## cubic UO2
HSE06+D3 results
formation energy from the elements: -3.7 eV per atom
measured: formation enthalpy -1085 kJ/mol (cubic, 298 K)

## β-PbF2
optB88-vdW results
G (polycrystalline average): 22.5 GPa
polycrystalline Young's modulus E: 61.1 GPa
polycrystalline Poisson's ratio ν: 0.360
c11: 107 GPa
c12: 55.7 GPa
c13: 55.7 GPa
measured: shear modulus 22.97 GPa (fluorite, 300 K, Hill average of single-crystal elastic constants, ultrasonic pulse), Young's modulus 60.6 GPa (β), Poisson's ratio 0.333 (fluorite, single crystal, 300 K, Hill average of single-crystal constants, ultrasonic pulse), C11 88.8 GPa (cubic, single crystal, 300 K), C12 47.2 GPa (fluorite, single crystal)

## TiP-type MoC
revPBE+D3 results
formation energy from the elements: 0.0 eV per atom
measured: MoC (phase not stated): formation enthalpy -28.5 kJ/mol (298.15 K)

## cotunnite-type PbBr2 (space group Pnma), on the r2SCAN+rVV10 structure
TASK results
calculated band gap: 4.5 eV
measured: band gap 4.1 eV (8 K, two-photon excitation spectroscopy)